Calculated properties

| Crystal | Space group | Case | experimental value | Theory | Result |
|---|---|---|---|---|---|
| Fe₃Ge₂MnO₈ | #160 | - | - | r²SCAN | calculated density 5.54 g cm⁻³; cohesive energy (E_coh) 5.05 eV per atom |
| beta-BiKSe₂ | - | - | - | GGA-PBE | calculated density 5.37 g cm⁻³; energy relative to competing phases -55 meV atom⁻¹; cohesive energy (E_coh) 2.96 eV per atom |
| ordered Li₄Sn₀.₅Si₀.₅ | #88 | - | - | r²SCAN | calculated density 2.00 g cm⁻³; energy relative to competing phases 25 meV atom⁻¹; cohesive energy (E_coh) 2.35 eV per atom; DOS(E_F) 0.13 per eV per atom |
| PbMg6O8 | Cmmm | - | - | r²SCAN | net magnetic moment μ 0.00 Bohr magnetons per atom |
| Co₂S₄Sn | #121 | - | - | r²SCAN | calculated density 4.02 g cm⁻³; energy relative to competing phases 58 meV atom⁻¹; cohesive energy (E_coh) 3.97 eV per atom |
| HgBrCl | Pnma | - | - | r2SCAN+rVV10 | formation energy from the elements -0.68 eV per atom |
| CsCu₃P₂ | #194 | - | - | r²SCAN | calculated density 4.12 g cm⁻³; energy relative to competing phases 176 meV atom⁻¹; cohesive energy (E_coh) 3.30 eV per atom |
| SrTaO2N | Pmc21 | - | - | r2SCANh | formation energy from the elements -2.69 eV per atom |
| Mn₅S₆ | #12 | - | - | r²SCAN | calculated density 3.97 g cm⁻³; cohesive energy (E_coh) 4.08 eV per atom; DOS(E_F) 0.324 per eV per atom |
| HgSnTe₄Tl₂ | #21 | - | - | r2SCAN+rVV10 | bulk modulus K 31 GPa |
| B₅CNa | #99 | - | - | GGA-PBE | net magnetic moment μ 0.00 Bohr magnetons per atom |
| AuCl₄Cu | #49 | - | - | r2SCAN+D4 | formation energy from the elements -0.56 eV per atom |
| Co₂O₂(SO₄)·3H₂O | #1 | - | - | r2SCAN+rVV10 | formation energy from the elements -1.22 eV per atom |
| BiGaO₃ | #8 | compare: mixture | - | GGA-PBEsol | electronic band gap from the PBE functional revised for solids (PBEsol) 2.05 eV |
| ClF₃O | #82 | - | - | r2SCAN+rVV10 | calculated min. direct gap 4.29 eV |
| monoclinic perovskite BiMnO₃ | #15 | double counting: following, kelvin: 600 | BiMnO3 (monoclinic distorted perovskite, C2/c): band gap 0.9 eV (powder, soft X-ray emission and absorption) | PBEsol+DMFT at 600 K, paramagnetic | paramagnetic bandgap E_g calculated with DMFT 1.2 eV; largest long-time local moment (z component, paramagnetic DMFT) 3.9 Bohr magnetons; largest DMFT instantaneous on-site magnetic moment (z component) 3.99 Bohr magnetons |
| HgPdS₄V₂ | #12 | - | - | GGA-PBEsol | formation energy from the elements -0.69 eV per atom |
| CKO₄Ti₄ | #166 | - | - | r²SCAN | formation energy from the elements -2.32 eV per atom |
| As₂CdO₆ | #162 | - | - | r2SCANh | net magnetic moment μ 0.00 Bohr magnetons per atom |
| I₇K₂Tl₃ | #10 | - | - | r2SCAN+rVV10 | volume 44.2 Å3/atom |
| BiCdK | #129 | - | - | GGA-PBE | net magnetic moment μ 0.00 Bohr magnetons per atom |
| Cu₅LaSi₃ | #63 | - | - | r²SCAN | volume 15.2 Å3/atom |
| BiKNi₂O₄ | #123 | - | - | r2SCAN+rVV10 | calculated band-gap energy 0.00 eV |
| Cl₅Cs₂In | #63 | - | - | r2SCAN+rVV10 | calculated density 3.38 g cm⁻³; energy relative to competing phases 18 meV atom⁻¹; cohesive energy (E_coh) 3.33 eV per atom |